LiTaS2 (space group P-6m2) by HSE06 hybrid DFT → calculated minimum direct energy gap 1.63 eV
Sr2GeTcO6 (space group No. 124) by r²SCAN+rVV10 → calculated minimum direct energy gap 1.30 eV
AlAsO3 (aluminium arsenite) (space group No. 62) by HSE06 hybrid DFT → calculated minimum direct energy gap 4.94 eV
Li2SiO3 (dilithium metasilicate) (space group No. 12) by HSE06 hybrid DFT → calculated minimum direct energy gap 9.20 eV
RbPO3 (rubidium polyphosphate) (space group No. 9) by HSE06 hybrid DFT → calculated minimum direct energy gap 6.77 eV, density ρ 2.97 g/cc, E_compound − E_competing phases 5 meV/atom
KN3 (potassium azide) (space group No. 166) by HSE06 hybrid DFT → calculated minimum direct energy gap 5.63 eV, density ρ 1.61 g/cc [lab value: KN3 (body-centred tetragonal, I4/mcm): density = 2.04 g/cm³]
Lu4N2S3 (space group No. 58) by HSE06 hybrid DFT → calculated minimum direct energy gap 2.42 eV
Cs2NaIrF6 (space group Fm-3m) by HSE06 hybrid DFT → calculated minimum direct energy gap 4.51 eV
KVO3 (potassium vanadium trioxide) (space group No. 57) by r²SCAN+U → calculated minimum direct energy gap 3.50 eV [lab value: band gap = 3.1 eV (powder, 295 K, diffuse reflectance)]
LiSrLuTe3 (space group No. 63) by r²SCAN+rVV10 → calculated minimum direct energy gap 1.43 eV
KBBF (KBe2(BO3)F2) (space group R32) by HSE06 hybrid DFT → calculated minimum direct energy gap 7.86 eV, density ρ 2.35 g/cc, E_compound − E_competing phases -34 meV/atom [lab value: optical gap = 9.7 eV (7 K, lowest), density = 2.4 g/cm³ (single crystal)]
Mg2CrRuO6 (space group R3) by r²SCAN+U → calculated minimum direct energy gap 0.99 eV
MgInPTe (space group R3m) by HSEsol → calculated minimum direct energy gap 1.27 eV, density ρ 4.34 g/cc
MnIn3P3Se (space group R3m) by HSE06 hybrid DFT → calculated minimum direct energy gap 1.43 eV
BC2N (space group R3m) by HSE06 hybrid DFT → calculated minimum direct energy gap 7.32 eV, density ρ 3.53 g/cc, E_compound − E_competing phases 245 meV/atom
CaThI6 (space group No. 163) by HSE06 hybrid DFT → calculated minimum direct energy gap 3.97 eV